{"formula": "Sn4S7Te", "sg": "R3m, no. 160", "xc": "GLLB-SC", "calculated Eg (direct) [eV]": 0.816}
{"formula": "niobium monophosphide", "sg": "P6_3/mmc, no. 194", "xc": "rSCAN", "remark": "doubtful: it includes the strain energy of another functional's geometry", "formation enthalpy [eV/atom]": -0.89}
{"formula": "WSSe", "sg": "P-6m2, no. 187", "xc": "PBE+D3(BJ)", "unit-cell edge length a [Å]": 3.213, "cell parameter along the c axis [Å]": 24.92, "theoretical density [g/cm³]": 8.789, "average distance from each atom to its closest neighbor [Å]": 2.462, "smallest first-neighbour distance of tungsten [Å]": 2.413, "maximum first-shell bond length around tungsten [Å]": 2.529}
{"formula": "Mn2PBr", "sg": "Cm, no. 8", "case": "+2% uniaxial strain along [100]", "xc": "PBE", "maximum first-shell bond length around phosphorus [Å]": 2.481, "mean transverse strain ε_trans [%]": -0.525}
{"formula": "Ru6Ir", "sg": "P-3m1", "xc": "SevenNet-0 (machine-learned potential)", "V/N [Å3/atom]": 14.1}
{"formula": "CuBiSeCl2", "sg": "Cmcm, no. 63", "case": "+2.4% biaxial strain in the (001) plane", "xc": "PET-MAD-S 1.6+D3(BJ) (machine-learned potential)", "strain energy Es [meV atom⁻¹]": 4.017, "⟨σ∥⟩ (tension positive) [GPa]": 1.176}
{"formula": "CaHBr", "sg": "P4/nmm", "case": "+2% biaxial strain in the (001) plane, other dimensions held", "xc": "HSE06", "calculated Eg (direct) [eV]": 5.041}
{"formula": "YInAl2N4", "sg": "P2/m, no. 10", "xc": "PBEsol", "mean distance between the yttrium site and the 6 closest atoms [Å]": 2.334}
{"formula": "Pb3Si3C4Ge2", "sg": "P3m1", "xc": "r2SCAN", "mean density of states in a window of roughly ±0.4 eV centred on EF [states/eV per atom]": 0.163}
{"formula": "GaAl4BN6", "sg": "P3m1, no. 156", "xc": "PBEsol", "V/N [Å3/atom]": 9.9}
{"formula": "TaNbBi2O10", "sg": "Pm, no. 6", "xc": "r2SCAN", "mean distance between the bismuth site and the 5 closest atoms [Å]": 2.051}
{"formula": "Ga3AlN4", "sg": "Amm2, no. 38", "xc": "PBEsol", "me* [m_0]": 0.20}
{"formula": "P6TeSe5", "sg": "P3m1, no. 156", "xc": "PBE+D3(BJ)", "formation enthalpy [eV/atom]": 0.07}
{"formula": "Ti2SiGe", "sg": "Pmmm", "case": "-1.5% biaxial strain in the (001) plane", "xc": "PBEsol", "V/N [Å3/atom]": 14.7}
{"formula": "InAl2N3", "sg": "P3m1", "case": "-4.5% biaxial strain in the (0001) plane, other dimensions held", "xc": "GW (G0W0@PBE)", "calculated bandgap [eV]": 2.17}
{"formula": "Ruddlesden-Popper distrontium titanate", "sg": "I4/mmm, no. 139", "xc": "RPBE", "remark": "doubtful: it includes the strain energy of another functional's geometry", "formation enthalpy [eV/atom]": -3.10, "experiment": "formation enthalpy = -2288 kJ/mol (298 K, Kubaschewski's thermochemical tables)"}
{"formula": "γ-TaNO", "case": "-0.5% uniaxial strain along [010]", "xc": "SevenNet-0 (machine-learned potential)", "strain energy Es [meV atom⁻¹]": 0.253, "uniaxial normal stress (compression negative) [GPa]": -1.164}
{"formula": "WC-type molybdenum monophosphide", "xc": "vdW-DF-cx", "min. optical phonon freq. at Γ (imag. as negative) [1/cm]": 409.6}
{"formula": "Mg2AgCd", "sg": "Fm-3m, no. 225", "case": "at 8 GPa", "xc": "PBE", "mean density of states in a window of roughly ±0.2 eV centred on EF [states/eV per atom]": 0.247, "average band velocity magnitude at EF [10⁵ m/s]": 13.20}
{"formula": "Pt2NCl", "sg": "P4_2, no. 77", "case": "+1.5% biaxial strain in the (001) plane, other dimensions held", "xc": "PET-OMat-S (machine-learned potential)", "strain energy Es [meV atom⁻¹]": 3.983, "⟨σ∥⟩ (tension positive) [GPa]": 1.886}
{"formula": "BiGaSe2Te", "sg": "R3m, no. 160", "xc": "PBEsol+D3(BJ)", "formation enthalpy [eV/atom]": -0.30}
{"formula": "HfZrS2Se2", "sg": "Cm, no. 8", "case": "+0.75% uniaxial strain along [001]", "xc": "PBE+D3(BJ)", "unit-cell edge length a [Å]": 13.43, "b [Å]": 3.669, "cell parameter along the c axis [Å]": 6.403, "theoretical density [g/cm³]": 5.895, "average distance from each atom to its closest neighbor [Å]": 2.584, "smallest first-neighbour distance of selenium [Å]": 2.672}
{"formula": "InGa", "sg": "Pm-3m, no. 221", "xc": "PBEsol", "mean density of states in a window of roughly ±0.2 eV centred on EF [states/eV per atom]": 0.408, "average band velocity magnitude at EF [10⁵ m/s]": 14.41, "C11 [GPa]": 45.78, "C12 [GPa]": 51.16, "C44 [GPa]": 9.11}
{"formula": "In3P2As", "sg": "Imm2, no. 44", "xc": "MACE-MPA-0 (machine-learned potential)", "isotropic shear modulus μ (Hill approximation) [GPa]": 26.15, "polycrystalline Young's modulus (Hill) [GPa]": 69.02, "Poisson's ratio νH in the Hill approximation": 0.320, "empirically predicted hardness HV [GPa]": 3.948, "isotropic aggregate VP [km/s]": 4.521, "transverse acoustic velocity vT in polycrystalline form [km/s]": 2.326}
{"formula": "Ba2ZrTe4", "sg": "I4/mmm, no. 139", "case": "-0.8% biaxial strain in the (001) plane", "xc": "PBEsol", "unit-cell edge length a [Å]": 5.460, "cell parameter along the c axis [Å]": 17.37, "theoretical density [g/cm³]": 5.618, "average distance from each atom to its closest neighbor [Å]": 2.961, "smallest first-neighbour distance of zirconium [Å]": 2.730, "maximum first-shell bond length around zirconium [Å]": 2.913}
{"formula": "Cu2FeSiTe4", "sg": "Fmm2, no. 42", "xc": "PBE+U", "calculated bandgap [eV]": 0.35}
{"formula": "Pb2HfTiO6", "sg": "Imm2", "xc": "r2SCAN", "remark": "doubtful", "closest interatomic contact involving lead [Å]": 2.431}
{"formula": "bcc elemental iron", "sg": "Im-3m, no. 229", "xc": "r2SCAN", "net magnetic moment μ [μB/atom]": 2.53, "experiment": "saturation moment per atom = 2.2 μB (bcc, 0 K)"}
{"formula": "Mg4GeSiO8", "sg": "I-4, no. 82", "xc": "rigid-ion Morse (force field)", "isotropic shear modulus μ (Hill approximation) [GPa]": 33.19, "polycrystalline Young's modulus (Hill) [GPa]": 90.67, "C11 [GPa]": 127.3, "C12 [GPa]": 90.58, "C13 [GPa]": 113.1, "C33 [GPa]": 167.1}
{"formula": "RuNiSi4", "sg": "R-3m", "case": "at 1.5 GPa", "xc": "PBEsol", "ΔV/V0 [%]": -0.897}
{"formula": "zinc-blende GaN", "sg": "F-43m", "xc": "PBE", "relative energy vs. the wurtzite polymorph [meV atom⁻¹]": 5.19}
{"formula": "MgZnAs2O7", "sg": "C2, no. 5", "case": "C2 order with 33% unlike pairs", "xc": "PBEsol", "remark": "doubtful: the cells may differ in a second way, such as a distortion that only some of them made, so their differences needn't come from the stated change", "V/N [Å3/atom]": 11.8}